PtHfTeSe₆ (P1) was studied in r2SCAN+rVV10, where its total magnetic moment per atom equals 0.00 μB per atom.

When BaAgP (P63/mmc) is measured, the volume is 25.76 Å³/atom (diffraction). BaAgP (P63/mmc) was studied in HSEsol, where its atomic volume equals 25.2 A^3/atom.

Within r²SCAN, Cd₃CoCr₈S₁₆ (P6₃mc) is found to have a bulk modulus B_0 of 87 GPa.

Hf₂N₂Se (Immm) was studied in HSE, where its calculated direct gap E_g^dir equals 2.93 eV, its calculated density equals 8.80 g/cm³ and its decomposition energy ΔE_d (compound minus competing phases) equals 37 meV per atom.

A (10-10) slab of ScW₂Re₂C₄ (P6₃mc) was studied in r²SCAN, where its specific surface energy equals 2.49 J/m2.

Co₃Ni₃Cu (Pmma) was studied in r²SCAN (remark: the magnetic order is undecided), where its maximum local moment m_max equals 2.04 Bohr magnetons, its saturation magnetic polarisation J_s equals 1.21 T, its magnitude of the spin polarisation P at the Fermi energy equals 50 % and its E(lowest non-FM order) − E(FM) equals 0.0 meV per magnetic atom.

Within GGA-PBEsol, Cr₃Al₃C (Fd-3m) (remark: the magnetic order is undecided) is found to have a total magnetic moment per atom of 0.00 μB per atom.

anti-K2NiF4-type Ca₄As₂O was studied in derived from diffusion Monte Carlo on cohesion (with LDA's fixed nodes) and from the RPA on formation and cohesion (on r2SCAN's orbitals), where its RPA underestimate of E_coh equals 0.25 eV atom⁻¹.